[LDA] magnesium mercury selenide (MgHgSe2) [#8], (010)-oriented surface, 6.4 Å film: electron affinity = 4.22 eV
[r²SCAN] intermetallic VPd(110) surface [#62], 9.8 Å film (remark: doubtful: the cells may be in different spin or electronic states, so their differences needn't come from the stated change): work function = 4.03 eV
[r²SCAN] hafnium tantalum niobium carbide (HfTaNb2C4) [#160], (11-20)-oriented surface, 4.8 Å film: calculated band gap = 0.00 eV
[r²SCAN] Ti3W2Zn [P4/mmm], (110) surface, 6.7 Å film: surface energy = 2.40 J/m2
[HSE06] Ag2 S6 Te1 V3(10-10) surface [#189], 4.7 Å film: density of states within about 0.2 eV of the Fermi level = 0.299 states/eV per atom
[r2SCAN+SOC] intermetallic MgPt3Ga3(0001) surface [#148], 11.5 Å film (remark: doubtful): density of states within about 0.2 eV of the Fermi level = 0.297 states/eV per atom
[HSE06] F2 O6 Sc1 Se2 Y1 [#6]: mean distance from Y to its 7 nearest neighbours = 2.251 Å, mean distance from Sc to its 7 nearest neighbours = 2.199 Å
[r²SCAN] SrAu8Ag3 [Cm]: lattice constant a = 9.557 Å, lattice constant b = 5.511 Å, lattice constant c = 9.632 Å
[mTASK] francium silver sulfide (FrAgS) [#63]: electron effective mass = 0.44 m_e
[HLE17] Mo4AlS8 [F-43m]: density of states within about 0.4 eV of the Fermi level = 0.443 states/eV per atom, spin polarisation near the Fermi level = -34.96 %, largest spin moment on one atom = 0.247 μB
[BEEF-vdW] Ge1 Ni2 O4 [#227], iron dopant on a germanium site (Fe_Ge), 1 in 4 (remark: doubtful: the moment doesn't fit the electron count, so bands are partly filled on this k-mesh): net spin moment of the cell = 15.89 μB, largest spin moment on one atom = 1.529 μB
[r2SCAN+rVV10] Co2FeAl [Fm-3m]: density of states within about 0.4 eV of the Fermi level = 0.363 states/eV per atom, spin polarisation near the Fermi level = 0.82 %, largest spin moment on one atom = 2.941 μB [expt.: CoFe0.5Al0.5 (Pm-3m): ordered moment = 2.68 μB (film, 10 nm, for Fe, 300 K, XMCD sum rules)]
[HSE12s] BaIrO3 [C2/c], Bi substituting for Ba (10-fold site), 1 in 6: density of states within about 0.4 eV of the Fermi level = 0.259 states/eV per atom
[MACE-MPA-0 (machine-learned potential)] rubidium hafnium telluride (Rb4HfTe4) [#121], phosphorus dopant on a tellurium site (P_Te), 1 in 16: substitution energy = 1.95 eV
[rev-vdW-DF2] Ge1 In1 Sb1 Te4 [#160], sheet, 2 layers (remark: doubtful): electron affinity = 4.59 eV
[r²SCAN] AlNbO4 [P21212], (010) surface, 4.9 Å film: surface energy = 1.17 J/m2
[PET-OMAD-S (machine-learned potential)] indium gallium antimonide (In2GaSb3) [#115]: volume = 32.5 Å³/atom
[PET-OMat-S (machine-learned potential)] intermetallic PdAuNiSn2 [#156]: shear modulus (Hill average) = 16.54 GPa, Young's modulus (Hill average) = 47.07 GPa, elastic constant C11 = 123.3 GPa, elastic constant C12 = 96.93 GPa, elastic constant C13 = 77.17 GPa, elastic constant C33 = 166.1 GPa
[r2SCAN+D3(BJ)+SOC] intermetallic Zr3RuRh2 [#164], hafnium dopant on a zirconium site (Hf_Zr) (next to 5 Rh and 3 Ru), 1 in 18: density of states within about 0.4 eV of the Fermi level = 0.837 states/eV per atom
[LDA] intermetallic Ir5AuZn6 [#71]: density of states within about 0.4 eV of the Fermi level = 0.542 states/eV per atom
[r²SCAN] intermetallic PtAg15 [#187], neutral silver vacancy defect (Vac_Ag) (site 4 of 5), 32-atom cell, Pt-rich (remark: doubtful: it includes the strain energy of another functional's geometry): formation energy = 0.60 eV
[r2SCAN+D3(BJ)] Ga4 S1 Se3 [#8]: density = 4.782 g/cm³, mean distance to the nearest neighbour = 2.406 Å, lattice constant a = 16.09 Å, lattice constant b = 3.714 Å, lattice constant c = 6.424 Å, β of the conventional cell = 97.56 °
[MACE-MPA-0 (machine-learned potential)] hafnium zirconium sulfide (HfZr2S6) [#164], (11-20)-oriented surface, 9.4 Å film: surface energy = 0.12 J/m2
[PBEsol] Cl1 Hg4 I1 N2 [#194]: volume = 26.8 Å³/atom
[HSEsol] lithium barium tantalum oxide (Li3BaTa4O12) [#204] (remark: doubtful: the average over energy may be far from the value at the Fermi level itself, and can even change the other way): density of states within about 0.4 eV of the Fermi level = 0.122 states/eV per atom
[PET-OMat-S (machine-learned potential)] intermetallic Sr4Pt3Ga [#25], neutral strontium vacancy defect (Vac_Sr) (next to 2 Ga and 5 Pt), 32-atom cell, from the pure elements: formation energy = 1.77 eV
[PBEsol] MnFe2Co8Ni [Cmm2], (010) surface, 15.7 Å film: density of states within about 0.2 eV of the Fermi level = 1.385 states/eV per atom, spin polarisation near the Fermi level = -28.27 %, largest spin moment on one atom = 2.910 μB
[HSE06] SrCu2O2 [I4_1/amd, No. 141], substitutional B impurity at the Cu site, 1 in 12: calculated widest gap near the Fermi level = 2.165 eV, calculated gap between filled and empty levels = 2.165 eV [expt.: SrCu2O2 (I41/amd): band gap = 3.2 eV (p-type)]
[BEEF-vdW] As2SSe2 [P-1], neutral S-on-As antisite (next to 3 Se), 50-atom cell, from the pure elements (remark: doubtful: it includes the strain energy of another functional's geometry): formation energy = 0.91 eV
[BLYP] Cs3H2F [Immm]: calculated band gap = 3.05 eV
[HSE03] Mo3B2 [P4/mbm], Ge substituting for Mo (6-fold site), 16.7% Ge: density of states within about 0.4 eV of the Fermi level = 0.394 states/eV per atom
[PBEsol] potassium gold selenide (K3AuSe2) [#167], neutral gold vacancy defect (Vac_Au), 24-atom cell: net spin moment of the cell = 1 μB